Calculated properties

At the DFT-HSE06 level, tetragonal CaPdAuAg (#119) shows a computed bandgap energy of 0.00 eV.

At the BEEF-vdW level, trigonal Pb4Zn2Se5Te (#164) shows a density of states within about 0.4 eV of the Fermi energy of 0.083 states/eV per atom.

At the DFT-PBEsol level, orthorhombic WAl (#63) (remark: without LO-TO splitting) shows a highest optical phonon frequency at Γ of 415 cm⁻¹.

At the DFT-PBEsol level, tetragonal CuCd2GaS4 (#82) shows a bulk modulus of 73 GPa.

At the DFT-HSE06 level, cubic MgSiF6 (#225) shows a computed bandgap energy of 10.00 eV.

At the BEEF-vdW level, tetragonal MgS (#136) shows an average volume per atom of 24.1 A^3/atom. Experimentally, MgS (Fm-3m) has a volume of 17.61 Å³/atom (diffraction).

At the B3LYP level, trigonal Be3Zn3SeTe5 (#156) shows a computed minimum direct energy gap of 2.289 eV.

According to optB88-vdW, monoclinic In2AuBi3 (#8) has a density of states within about 0.2 eV of the Fermi energy of 0.529 states/eV per atom.

At the DFT-r2SCAN level, rhombohedral InAl3PSb3 (#160) (remark: without LO-TO splitting) shows a highest optical phonon frequency at Γ of 422 cm⁻¹.

According to DFT-PBEsol, monoclinic BeMgCd2Te4 (#8) has a computed bandgap energy of 1.35 eV.

According to DFT-HSE06, tetragonal AgCuCdSiSe4 (#82) (uniaxial strain ε = +2.4% along [110]) has a computed minimum direct energy gap of 1.290 eV, an elastic strain energy of 2.595 meV atom⁻¹ and an axial stress under uniaxial loading (tensile positive) of 1.432 GPa.

At the DFT-PBEsol level, rhombohedral MgLa2GeO6 (#148) (uniaxial strain ε = +2% along [11-20]) shows an average volume per atom of 11.7 A^3/atom.